DFT-PBEsol gives a (100)-oriented As₂LaPd₇ surface in I4/mmm, no. 139 (8.3 Å thin film) an E_vac − EF of 4.16 eV.
r2SCAN+D3(BJ)-ATM predicts that the (110) surface of RuIrCu in P4/nmm (7.6 Å film) has an E_surf of 3.07 J/m2.
hybrid DFT (HSE06) predicts that CdGaPt₂ in Fmmm, no. 69 has a density of electronic states g(E) within roughly 0.4 eV on either side of the Fermi level of 0.218 states/eV per atom.
DFT (r2SCAN) predicts that AlAs₄In₃ in R3̄m, no. 166 has a density of electronic states g(E) within roughly 0.4 eV on either side of the Fermi level of 0.444 states/eV per atom.
Stillinger-Weber (force field) predicts that CdHg₅S₃Se₃ in Cm, no. 8 has a Voigt–Reuss–Hill shear modulus of 23.30 GPa, an E_Hill of 61.83 GPa, a Γ-point frequency of the computational cell's topmost phonon branch of 341.1 cm^-1, a ΔH_mix relative to Hg₂SSe (R3m) and Cd₂SSe (R3m) of -1.494 meV atom⁻¹, an isotropic Poisson ratio (VRH) of 0.327 and a longitudinal sound speed in the polycrystalline material of 3.459 km s⁻¹.
DFT (r2SCAN) gives a Co atom occupying a Ni lattice site (Co_Ni) in normal spinel Al₂NiO₄ (12.5% Co-doped) a length of lattice vector a of 8.075 Å, a ⟨dNN⟩ (dopant site, 4-fold coordination) of 1.963 Å and a ΔV_atom/V_atom of 0.360 %.
PET-OMAD-S (machine-learned potential) gives La₃P₂Pt₃ in Cmcm, no. 63 a Voigt–Reuss–Hill shear modulus of 23.35 GPa, an E_Hill of 64.06 GPa, an isotropic Poisson ratio (VRH) of 0.371, a longitudinal sound speed in the polycrystalline material of 3.362 km s⁻¹, a polycrystalline transverse sound velocity of 1.520 km s⁻¹ and a Debye temperature ΘD from the average sound velocity of 182.6 K.
PET-OMAD-S (machine-learned potential) predicts that Ba2GaSe in Cmcm has an atomic volume of 35.6 Å^3/atom.
r2SCAN+SOC gives Ta4CdRh11 in P4/mmm (middle pair) a density of electronic states g(E) within roughly 0.4 eV on either side of the Fermi level of 0.570 states/eV per atom.
DFT (r2SCAN) gives a Ga atom occupying a Si lattice site (Ga_Si) (site 2 of 4) in Ba₂Mg₃Si₄ in P1̄, no. 2 (1 out of 16) a length of lattice vector a of 4.622 Å, a length of lattice vector b of 6.492 Å, a cell length c of 15.73 Å, a ⟨dNN⟩ (dopant site, 5-fold coordination) of 2.733 Å and a ΔV_atom/V_atom of 0.577 %.
DFT (LDA) predicts that CN₄Nb₂Ti₃ in C2/m, no. 12 (remark: doubtful: it includes the strain energy of another functional's geometry) has an E_form of -1.68 eV per atom.
DFT (r2SCAN) gives a neutral Nb-on-Hf antisite (site 2 of 3) in Hf3Ta2NbN6 in P3m1 (48-atom cell) an average displacement of first-nearest-neighbor atoms away from the defect site of -0.005 Å and a maximum displacement of a host atom from its unrelaxed position of 0.013 Å.
hybrid DFT (HSE06) predicts that a (010)-oriented AgBi₂ClSe₃ surface in P2₁/m, no. 11 (8.2 Å thin film) (remark: doubtful: it includes the strain energy of another functional's geometry) has an E_surf of 0.26 J/m2.
rMS-RPBEl gives a Mn atom occupying a vanadium lattice site (Mn_V) in NbV₄Zr in F4̄3m, no. 216 (1 out of 16) (remark: doubtful: it includes the strain energy of another functional's geometry) an energy of substitution of -0.75 eV.
DFT (r2SCAN) predicts that a neutral N vacancy (next to 4 In) in In3AlN2P2 in Amm2 (32-atom cell) has an average displacement of first-nearest-neighbor atoms away from the defect site of -0.071 Å and a maximum displacement of a host atom from its unrelaxed position of 0.173 Å.
DFT (LDA) predicts that a (0001)-oriented Cu₂Mg₄Zn surface in R3̄m, no. 166 (21.1 Å thin film) (remark: doubtful: it includes the strain energy of another functional's geometry) has an E_surf of 0.96 J/m2.
TM predicts that a Te atom occupying an As lattice site (Te_As) (site 2 of 2) in As₄In₇P₃ in R3, no. 146 (1 out of 8) (remark: doubtful: it includes the strain energy of another functional's geometry) has an energy of substitution of 0.33 eV.
r2SCAN+SOC gives a neutral C vacancy (site 5 of 6) in Nb2WSi3C6 in P3m1 (48-atom cell) a density of electronic states g(E) within roughly 0.4 eV on either side of the Fermi level of 0.290 states/eV per atom.
MACE-MPA-0 (machine-learned potential) gives a Ru atom occupying a Fe lattice site (Ru_Fe) (13-fold site) in Co₂Fe₄SiSn in P4̄m2, no. 115 (1 out of 16) an energy of substitution of -0.05 eV.
hybrid DFT (HSE06) predicts that neutral antisite Mg on the In sublattice (Mg_In) in AlIn₂Mg₉ in P4/mmm, no. 123 (pure-element reservoirs, 48-atom supercell) (remark: doubtful: it includes the strain energy of another functional's geometry) has a ΔEf of 0.50 eV.
DFT (r2SCAN) gives a (010)-oriented BiInS₂ surface in C2/m, no. 12 (5.6 Å thin film) an ionization energy of 5.33 eV.
r2SCAN+D4 predicts that an atomically thin sheet of AsClSe in P6₃mc, no. 186 (2L) (remark: doubtful) has an ionization energy of 7.03 eV.
r2SCAN+D4 gives a neutral O monovacancy (V_O) (next to 2 Na and 2 Zn) in KNaO₄Zn₃ in Cm, no. 8 (27-atom simulation cell) a theoretical widest gap in the density of states around EF of 1.344 eV and a theoretical gap between the highest occupied and lowest unoccupied levels of 1.344 eV.
MVS gives Hf₅Pd₃ in P4/mmm, no. 123 a density of electronic states g(E) within roughly 0.2 eV on either side of the Fermi level of 0.713 states/eV per atom.
AM05 gives Ge substituting for Te in MgTe in F-43m (1 in 16) a theoretical widest gap in the density of states around EF of 1.425 eV and a theoretical gap between the highest occupied and lowest unoccupied levels of 0.000 eV. In experiments on undoped MgTe (F-43m), the band gap is 3.5 eV (quoted in the Experimental column of Table 1).
hybrid DFT (HSE06) predicts that the (100) surface of Ag2AuVS4 in I-42m (11.1 Å film) has an ionization energy of 6.46 eV.
DFT-PBEsol predicts that Ga substituting for Pd in TiPdSi2 in P4/mmm (12.5% Ga) has a density of electronic states g(E) within roughly 0.4 eV on either side of the Fermi level of 0.496 states/eV per atom.
PET-OMAD-S (machine-learned potential) predicts that a neutral Ba monovacancy (V_Ba) (20-fold site) in Ba₃Pt₇Sn₂ in C2/m, no. 12 (pure-element reservoirs, 36-atom supercell) has a ΔEf of 1.69 eV.
OFR2 predicts that Ag₃Al₄Ba₂Ga in P4̄m2, no. 115 has an E_form of -0.28 eV per atom.
DFT (r2SCAN) predicts that Se₃Sn₂ in R3̄c, no. 167 has a length of lattice vector a of 7.004 Å, a cell length c of 19.65 Å, a crystal density of 5.661 g cm⁻³, a mean nearest-neighbour distance of 2.781 Å and a minimum atomic pair distance r_min of 2.781 Å.
SevenNet-l3i5 (machine-learned potential) predicts that Sn substituting for Ge (4-fold site) in La2Rh4ZnGe3 in C222 (1 in 9) has an energy of substitution of 0.06 eV.
r2SCAN+SOC gives a Sn atom occupying a Ga lattice site (Sn_Ga) in GaSc₂Zn in P4/mmm, no. 123 (1 out of 8) (remark: doubtful: it includes the strain energy of another functional's geometry) an energy of substitution of 0.21 eV.